Calculated properties

HSE06 run on orthorhombic ordered TaGa₀.₇₅Al₀.₂₅ in Pmm2, orthorhombic, +1% uniaxial strain along [001] finished: V/N = 16 Å3/atom
PBEsol run on tetragonal Li₃MgGa₄ in P4̄m2, tetragonal finished: V/N = 16 Å3/atom
PBEsol run on hexagonal ordered In₂Ga₀.₅Al₀.₅Pd in P6̄m2, hexagonal finished: E_f = -0.2 eV per atom
GW (G0W0 from HSE06) run on monoclinic Mo₃S₄Se₂ in Cm, monoclinic, at 2 GPa finished: theoretical Eg^dir = 1.690 eV
r²SCAN run on orthorhombic ordered Cd₀.₅Hg₀.₅S₀.₅Se₀.₅ in Ima2, orthorhombic (remark: doubtful: the gap is so narrow that the bands may be inverted) finished: harmonic mean of the directional hole effective masses = 0.100 m₀
r²SCAN run on Nb2V2PdIn in Cmm2 finished: near-Fermi-level density of states (DOS, window half-width ≈ 0.4 eV) = 0.758 states/eV per atom
PBEsol run on orthorhombic FePd₅ in Cmmm, orthorhombic finished: near-Fermi-level density of states (DOS, window half-width ≈ 0.2 eV) = 0.949 states/eV per atom, spin polarization P close to the Fermi level = -35.59 %, maximum spin magnetic moment on a single atom = 3.272 Bohr magnetons, magneto-crystalline anisotropy energy per atom (positive values indicate an easy axis) = -0.079 meV per atom, E_MCA/V (easy axis positive) = -0.893 MJ/m³, orbital magnetic moment of the most magnetic element = 0.063 Bohr magnetons
PBEsol run on tetragonal FePt₆Ni in P4/mmm, tetragonal, +1% biaxial strain in the (001) plane finished: lattice strain Δd/d0 of the (001) planes = -1.180 %
HSE06 run on rhombohedral HfSeH₂ in R3m, rhombohedral (remark: doubtful) finished: electron effective mass m* = 0.31 m₀
MACE-MPA-0 (machine-learned potential) run on rhombohedral FeCo₃Pt₃ in R3m, rhombohedral finished: shear modulus (VRH average) = 88.73 GPa, Young's modulus (Voigt–Reuss–Hill average) = 233.9 GPa, stiffness matrix element C11 = 376.4 GPa, stiffness matrix element C12 = 165.6 GPa, stiffness matrix element C13 = 127.8 GPa, stiffness matrix element C33 = 340.7 GPa
r²SCAN run on AgC2N3 in Cmcm, +2% uniaxial strain along [001] finished: ⟨ε⊥⟩ = -0.753 %
HLE17 run on monoclinic Sr₂CuSb₂O₈ in C2/m, monoclinic, on the lattice of Sr2CuP2O8 finished: maximum spin magnetic moment on a single atom = 0.555 Bohr magnetons
vdW-DF3-opt2 run on TiNbPt3Al3 in Pmm2 finished: near-Fermi-level density of states (DOS, window half-width ≈ 0.2 eV) = 0.645 states/eV per atom
LDA run on monoclinic Fe₂Pd₆CuAg in Cm, monoclinic finished: near-Fermi-level density of states (DOS, window half-width ≈ 0.2 eV) = 0.687 states/eV per atom, spin polarization P close to the Fermi level = -46.91 %, maximum spin magnetic moment on a single atom = 3.070 Bohr magnetons
PET-OMat-S (machine-learned potential) run on tetragonal TiPt₇ in I4/mmm, tetragonal finished: E_f = -0.5 eV per atom
MACE-MPA-0 (machine-learned potential) run on orthorhombic Ag₂ZnSnS₄ in Aem2, orthorhombic finished: E_f = -0.4 eV per atom
PET-OMat-S (machine-learned potential) run on Rh3Ni3Ag2Al8 in P4/mmm finished: V/N = 14 Å3/atom
vdW-DF2 run on tetragonal NiPtAl₂ in P4/mmm, tetragonal finished: near-Fermi-level density of states (DOS, window half-width ≈ 0.2 eV) = 0.430 states/eV per atom, mean carrier speed at the Fermi energy = 6.667 10⁵ m/s
r2SCAN+D3(BJ) run on Sn3Se5Te in R3 finished: V/N = 27 Å3/atom
BLYP run on tetragonal Ni₃Cu₅ in P4mm, tetragonal finished: near-Fermi-level density of states (DOS, window half-width ≈ 0.2 eV) = 0.892 states/eV per atom
LAK run on anatase TiO₂, -1.5% uniaxial strain along [100], other dimensions held finished: strong-absorption onset (α = 10 μm⁻¹) = 3.403 eV, reflectivity at 589 nm = 19.49 %, index of refraction at 589 nm = 2.581, extinction coefficient at 589 nm = 0.000, index of refraction at 193 nm = 1.908, extinction coefficient at 193 nm = 1.064 [experiment: unstrained TiO2 (anatase, I41/amd): refractive index 2.55 (powder)]
r2SCAN+D3(BJ) run on rhombohedral CsRb₂Au₃Sb₂ in R3̄m, rhombohedral finished: strong-absorption onset (α = 10 μm⁻¹) = 1.967 eV, reflectivity at 589 nm = 40.13 %, index of refraction at 589 nm = 4.244, extinction coefficient at 589 nm = 0.926, index of refraction at 193 nm = 1.247, extinction coefficient at 193 nm = 1.270
DD-r2SCANH run on orthorhombic YZrNO₂ in I2₁2₁2₁, orthorhombic, at 8 GPa finished: theoretical bandgap = 3.9 eV
G0W0+BSE run on cubic Xe in Im3̄m, cubic finished: binding energy of the lowest Q = 0 exciton = 1.605 eV, energy of the first bright exciton = 8.284 eV, strong-absorption onset (α = 10 μm⁻¹) = 8.040 eV, reflectivity at 589 nm = 3.572 %, index of refraction at 589 nm = 1.466, index of refraction at 193 nm = 1.682 [experiment: Xe (solid, Fm-3m): exciton binding energy 1.02 eV (depends on the exciton model applied), refractive index 1.443 (at 546.1 nm, solid at the triple point)]
r²SCAN run on monoclinic KCuGaF₆ in C2, monoclinic finished: E_f = -2.6 eV per atom
optB88-vdW run on hexagonal SrHOBr in P6₃mc, hexagonal finished: V/N = 20 Å3/atom
r2SCAN+D3(BJ) run on orthorhombic HfO₃ in Cmcm, orthorhombic finished: a = 3.995 Å, lattice constant b = 14.40 Å, cell length c = 3.208 Å, ρ = 8.154 g/cc, mean distance to the closest neighbouring atom = 1.823 Å, shortest O–neighbor distance in the first coordination shell = 1.505 Å
r²SCAN run on orthorhombic ordered In₀.₂Ga₀.₈P₀.₈Sb₀.₂ in Imm2, orthorhombic, +2% biaxial strain in the (001) plane, other dimensions held finished: ΔE vs. the undeformed cell = 9.297 meV per atom, mean biaxial stress (tension positive) = 3.162 GPa
r²SCAN run on orthorhombic MgV₂O₅ in Cmcm, orthorhombic, +2.4% uniaxial strain along [001] finished: a = 3.623 Å, lattice constant b = 9.987 Å, cell length c = 11.26 Å, ρ = 3.362 g/cc, mean distance to the closest neighbouring atom = 1.804 Å, shortest O–neighbor distance in the first coordination shell = 1.634 Å [experiment: MgV2O5 (Cmcm): a = 3.692 Å (X-ray diffraction, on the paper's own axes)]
TM run on monoclinic Cs₂CaSnO₄ in P2/m, monoclinic finished: V/N = 18 Å3/atom
HSE06 run on hexagonal Ba₄Ir₂AuZn in P6̄m2, hexagonal finished: near-Fermi-level density of states (DOS, window half-width ≈ 0.2 eV) = 0.606 states/eV per atom
PBEsol run on tetragonal V₅CuOs₄ in P4/mmm, tetragonal finished: stiffness matrix element C33 = 320.5 GPa, stiffness matrix element C44 = 135.2 GPa, Poisson's ratio (Hill) = 0.341, vL (polycrystal) = 5.511 km s⁻¹, polycrystalline transverse sound velocity = 2.710 km s⁻¹, Debye temperature ΘD from the average sound velocity = 384.0 K